Simulation summary

r²SCAN gives In3TiZr2 (Cmmm, no. 65) an elastic constant C11 of 147 GPa, an elastic constant C12 of 76.2 GPa, an elastic constant C13 of 68.7 GPa, an elastic constant C22 of 144 GPa, an elastic constant C23 of 71.2 GPa and an elastic constant C33 of 153 GPa.

r²SCAN gives IrSnY (P-62m, no. 189) an elastic constant C11 of 197 GPa, an elastic constant C12 of 88.8 GPa, an elastic constant C13 of 115 GPa, an elastic constant C33 of 138 GPa and an elastic constant C44 of 60.8 GPa.

r²SCAN gives As2NbNiSr (I-4m2, no. 119) a net magnetization of 0.1 Bohr magnetons per atom.

r2SCAN + spin-orbit coupling predicts that Na2CaCdAs2 (Pmc21) has a VB spin splitting of 26 meV, a spin-splitting coefficient α_VB of 0.87 eV Å, a conduction-band spin splitting of 0.00 meV and a SOC-induced spin-splitting parameter α (conduction band) of 0.08 eV Å.

r2SCAN shifted to the HSE06 gap gives Li2O7Os2Sr (I4/mmm, no. 139) a calculated blueshift of the absorption onset from the bandgap of 0.50 eV, an absorption threshold for vertical transitions at α = 10 μm⁻¹ of 2.64 eV, a direct absorption coefficient at 589 nm of 0.00 per μm and a η_max of an ideal 0.5 μm thick solar cell (direct transitions only) of 9.8 %.

r²SCAN gives eta-Al2NNiTi3 a reflectance trough wavelength of 420 nm and a reflectivity at the bottom of the spectral dip of 42 %.

r2SCAN+rVV10 shifted to the HSE06 gap gives CH2ClHgN5 (P21/c) an absorption threshold for vertical transitions at α = 1 μm⁻¹ of 4.54 eV, a calculated blueshift of the absorption onset from the bandgap of 0.58 eV, an absorption threshold for vertical transitions at α = 10 μm⁻¹ of 5.09 eV, a direct absorption coefficient at 589 nm of 0.00 per μm and a η_max of an ideal 0.5 μm thick solar cell (direct transitions only) of 0.0 %.

r2SCAN+rVV10 gives AgLa2ScSe5 (Cmc2_1, no. 36) a ⟨q_Bader⟩(Ag) of 0.19 e, a ⟨q_Bader⟩(La) of 1.84 e, a ⟨q_Bader⟩(Sc) of 1.78 e and a ⟨q_Bader⟩(Se) of -1.13 e.

r²SCAN gives CoTaV (Amm2, no. 38) a DOS at E_F of 0.86 per eV per atom.

r2SCAN+U+rVV10 predicts that Cu3Zn(OH)6Cl2 (P-3m1) has a magnitude of the Zn quadrupole coupling constant of 12.5 MHz, a maximum zinc nuclear quadrupole resonance (NQR) frequency of 3.74 MHz, an O-site V_zz of 9.32 ×10²¹ V/m², an electric field gradient asymmetry η at the oxygen nucleus of 0.14, a magnitude of the O quadrupole coupling constant of 5.77 MHz and a maximum oxygen nuclear quadrupole resonance (NQR) frequency of 1.72 MHz.

r²SCAN predicts that MoNi5Pt6 (Cmmm, no. 65) has a Bader volume averaged over Mo sites of 11.8 Å³, a Bader volume averaged over Ni sites of 10.2 Å³ and a Bader volume averaged over Pt sites of 16.4 Å³.

r²SCAN predicts that AlCa2Cu2 (C2/c, no. 15) has a volume per atom of 21 A^3/atom.

r2SCAN+rVV10 predicts that C5H5BrN2 (P21/c) has a volume per atom of 11 A^3/atom. Experimentally, C5H5BrN2 (P21/c) has a volume of 11.45 Å³/atom (diffraction).

r²SCAN predicts that TiMnSb (Pnma) has a Ti magnetic moment of -1.19 Bohr magnetons and a Mn magnetic moment of 3.46 Bohr magnetons.

r²SCAN predicts that ordered LaIr2As0.5P1.5 (P-4m2, no. 115) has a volume per atom of 17 A^3/atom.

r²SCAN predicts that Pt4Sc2Si3Zn (P-4m2, no. 115) has a volume per atom of 16 A^3/atom.

r2SCAN shifted to the HSE06 gap predicts that ordered Mg0.5Zn0.5MoN2 (P-3m1, no. 164) has a long-wavelength refractive index of 3.31, an ε_inf of 11.0, a real refractive index (589 nm) of 3.69, a static electronic birefringence of 0.602, a double refraction for 589 nm light of 0.895 and an absorption threshold for vertical transitions at α = 1 μm⁻¹ of 2.67 eV.

r2SCAN+U predicts that CuFeIrO6 (P-31c, no. 163) has a volume per atom of 10 A^3/atom.

r²SCAN gives Ta4CuGe (P4/mcc) an imaginary part of the interband dielectric function at 0.5 eV of 56, an imaginary part of the interband dielectric function at 0.75 eV of 37, an imaginary part of the interband dielectric function at 1 eV of 29, an imaginary part of the interband dielectric function at 1.25 eV of 25, an imaginary part of the interband dielectric function at 1.5 eV of 24 and an imaginary part of the interband dielectric function at 2 eV of 24.

r²SCAN gives Pd9V2Zr (R-3m, no. 166) a net magnetization of 0.0 Bohr magnetons per atom.

r²SCAN predicts that Ag3Pd13 (Amm2, no. 38) has a net magnetization of 0.2 Bohr magnetons per atom.

r²SCAN gives CuGeSi3Zr2 (Cmcm, no. 63) a distance between the nearest copper and silicon atoms of 2.38 Å, a nearest-neighbour Si–Si distance of 2.41 Å, a distance between the nearest germanium and silicon atoms of 2.62 Å and a distance between the nearest zirconium and silicon atoms of 2.74 Å.

r²SCAN gives PdSr2Zn2 (Amm2, no. 38) a ρλ along the worst axis of 19.0 ×10⁻¹⁶ Ω m².

r²SCAN gives BRu2Si2Y2 (C2/m, no. 12) (remark: metallic, and in good metals electrons carry most of the heat) a K/μ of 1.79, a longitudinal wave velocity of 6.03 km/s, a transverse sound velocity of 3.41 km/s, a mean sound speed of 3.80 km/s, a Debye temperature θ_D of 438 K and a minimum lattice thermal conductivity of 1.1 W m-1 K-1.

r²SCAN gives Au2Pd7Y3 (R-3m, no. 166) a ρλ along the worst axis of 27.0 ×10⁻¹⁶ Ω m².

r²SCAN gives BLiO6Si2 (P2_1, no. 4) a calculated band gap E_g of 6.4 eV.

r²SCAN predicts that Ni2RuSe4 (P-1, no. 2) has a ΔE_f of -0.3 eV/atom.

r2SCAN+rVV10 predicts that Cs3NpS9U2 (P-3m1, no. 164) has a volume per atom of 28 A^3/atom.

r²SCAN gives Al8PtY2 (P4/mmm, no. 123) an imaginary part of the interband dielectric function at 3 eV of 19 and an imaginary part of the interband dielectric function at 5 eV of 9.0.

HSE predicts that C10H5Cl2NO2 (P-1, no. 2) has a calculated smallest direct gap of 3.70 eV and a calculated band-gap energy (incl. SOC) of 3.70 eV.

r²SCAN gives AsC2TeTi4 (P-6m2, no. 187) a titanium 3d density of states at the Fermi energy per eV per titanium atom of 0.69, a carbon 2p density of states at the Fermi energy per eV per carbon atom of 0.058, an arsenic 4s density of states at the Fermi energy per eV per arsenic atom of 0.008, an arsenic 4p density of states at the Fermi energy per eV per arsenic atom of 0.26, a tellurium 5s density of states at the Fermi energy per eV per tellurium atom of 0.016 and a tellurium 5p density of states at the Fermi energy per eV per tellurium atom of 0.18.

r²SCAN predicts that NiAs-type IrSn (P6_3/mmc, no. 194) has a ΔE_f of -0.3 eV/atom.